1. C18H10Te4 (space group P-1, no. 2): rVV10 cell volume per atom 12.9 A^3/atom
2. RbIF (space group I4/mmm): DFT (PBEsol) enthalpy of formation -1.87 eV/atom
3. Ni4Pd3In3 intermetallic (space group P2/m, no. 10): DFT (PBEsol) enthalpy of formation -0.09 eV/atom
4. W2MoCo3 (space group Pmm2), at 1.5 GPa: DFT (PBEsol) density of states within about 0.2 eV of the Fermi energy 1.123 states/eV per atom
5. LiTcO4 (lithium pertechnetate) (space group Cmcm, no. 63): BLYP cell volume per atom 14.7 A^3/atom
6. Pb5Be2S5Se2 (space group Cm, no. 8): SevenNet-l3i5 (machine-learned potential) isotropic shear modulus μ (Hill approximation) 9.16 GPa, E_VRH 23.32 GPa, Poisson's ratio (Voigt–Reuss–Hill average) 0.273, polycrystalline P-wave velocity 2.252 km/s, S-wave velocity of the polycrystalline material 1.257 km/s, Debye temperature from elastic constants 137.1 K
7. Au3PS4 (space group P-43m, no. 215): GAM lowest zone-center optical phonon frequency (negative if imaginary) -36.32 cm-1
8. PdCu4 intermetallic (space group Immm, no. 71): PET-OMAD-S (machine-learned potential) cell volume per atom 12.0 A^3/atom; vs measured: PdCu4 (P42/m): volume = 12.44 Å³/atom (diffraction)
9. Ir2NiCuAl6 intermetallic (space group Amm2, no. 38): WC density of states within about 0.2 eV of the Fermi energy 0.338 states/eV per atom
10. barium gallium hafnium oxide (BaGa2HfO6) (space group R-3, no. 148): rSCAN enthalpy of formation -2.82 eV/atom
11. C15H10O2 (space group P-1, no. 2): r2SCAN+D3(BJ) cell length a 3.755 Å, b 9.293 Å, c-axis length 14.74 Å, ρ 1.480 g/cm³, average nearest-neighbor distance ⟨dNN⟩ 1.148 Å; vs measured: a = 3.89, b = 9.384, c = 14.852 Å (single crystal, 296 K, single-crystal X-ray diffraction, on the paper's own axes)
12. cobalt iridium germanide (CoIr3Ge2) (space group P-6m2, no. 187), 8 GPa: DFT (r2SCAN) cell length a 4.125 Å, c-axis length 5.422 Å, ρ 16.23 g/cm³, average nearest-neighbor distance ⟨dNN⟩ 2.460 Å, shortest Ge–neighbor distance in the first coordination shell 2.382 Å, longest center-to-vertex distance in the Ge coordination polyhedron 2.382 Å